DFT results

At the PET-OMAD-S (machine-learned potential) level, AlMo₃C₂ MAX phase (remark: without LO-TO splitting) shows a highest Γ-point phonon frequency of 696 cm^-1.

At the PET-OMAD-S (machine-learned potential) level, TiN (titanium nitride) (Fm3̄m) (with the lattice vectors of ScN) (remark: without LO-TO splitting) shows a highest Γ-point phonon frequency of 360 cm^-1.

As measured, unstrained CsH2PO4 (P21) has a highest zone-centre phonon of 2680 cm⁻¹ (80 K, Raman). At the r²SCAN level, monoclinic cesium dihydrogen phosphate (P2₁/m) (-1.5% strain applied along the [001] axis) (remark: without LO-TO splitting) shows a highest Γ-point phonon frequency of 2951 cm^-1.

Experiment gives GaAs (F-43m) a highest zone-centre phonon of 267.5 cm⁻¹ (zone-centre TO phonon). According to MACE-MPA-0 (machine-learned potential), zinc-blende GaAs (F-43m) (remark: without LO-TO splitting) has a highest Γ-point phonon frequency of 247 cm^-1.

According to GGA-PBE, TiSnCa₂O₆ (P4/mmm) (remark: without LO-TO splitting) has a highest Γ-point phonon frequency of 789 cm^-1.

According to MACE-MPA-0 (machine-learned potential), CuAg₂O₃ (C2/c) (remark: without LO-TO splitting) has a highest Γ-point phonon frequency of 473 cm^-1.

According to GGA-PBE, cotunnite-type calcium hydride (-1.6% (010) biaxial strain) (remark: without LO-TO splitting) has a highest Γ-point phonon frequency of 1142 cm^-1.

According to Stillinger-Weber (force field), a sheet of MoSSe (+2% biaxial strain in its plane) (remark: without LO-TO splitting) has a highest Γ-point phonon frequency of 489 cm^-1.

In the lab, unstrained GaN (F-43m) shows a highest zone-centre phonon of 552 cm⁻¹. According to DFT-LDA, zinc blende gallium nitride (F4̄3m) (+0.8% strain applied along the [001] axis) (remark: without LO-TO splitting) has a highest Γ-point phonon frequency of 553 cm^-1.

At the r²SCAN level, Hg₃CdMgTe₅ (Imm2) (remark: without LO-TO splitting) shows a highest Γ-point phonon frequency of 261 cm^-1.

At the GGA-PBEsol level, Hf3GeO8 (P-4m2) (remark: without LO-TO splitting) shows a highest Γ-point phonon frequency of 724 cm^-1.

According to GGA-PBEsol, HfSnO4 (Pmmn) (remark: without LO-TO splitting) has a highest Γ-point phonon frequency of 695 cm^-1.